* ordered Sn₀.₅Ge₀.₅S₀.₂₅Se₀.₇₅ (#6), +0.75% [001]/[100] shear strain: r2SCAN+rVV10 electron effective mass m* 0.32 m0
* HfSeO, atomically thin sheet, both in-plane lattice constants changed by +1%: DFT (PBE) (remark: doubtful) E_vac − E_CBM 2.45 eV
* ordered Zr₀.₅Hf₀.₅Si (#59): PET-OMAD-S (machine-learned potential) lowest zone-centre optic mode frequency (negative when imaginary) -114.3 cm⁻¹
* Ge₂SiC (#156), at 0.5 gigapascals: DFT-LDA D(E) averaged from about 0.2 eV below to about 0.2 eV above E_F 0.403 states/eV per atom, Fermi velocity averaged over the Fermi surface 6.629 10⁵ m/s
* Hg2SSe (R3m): PET-OMAD-S (machine-learned potential) K_0 53 GPa
* Hf3Se2S4 (P-1): HSE06@PBE computed VBM–CBM gap 1.71 eV
* HgFI (#115): PBE+D3(BJ) average volume per atom 26.7 Å³/atom
* Cr₅Cu₄Ge₄ (#87): DFT (PBE) maximum site-projected spin moment 2.540 μ_B
* CdSn₅O₆ (#35): DFT (r2SCAN) (remark: doubtful: it includes the strain energy of another functional's geometry) E_f -1.29 eV per atom
* ordered Cd₀.₈Hg₀.₂S (#44), (001) in-plane biaxial strain of +3%: HSE06+D3(BJ) computed smallest valence-to-conduction band gap at the same k-point 1.613 eV
* ordered W₀.₂₅Mo₀.₇₅Se₀.₂₅Te₁.₇₅ (#156), (0001) in-plane biaxial strain of -1.5%: rVV10 electron effective mass m* 0.54 m0
* WO₂ (tungsten dioxide) (#63): MACE-MPA-0 (machine-learned potential) (remark: doubtful) average volume per atom 10.6 Å³/atom; vs expt.: WO2 (P21/c): volume 11.09 Å³/atom (diffraction)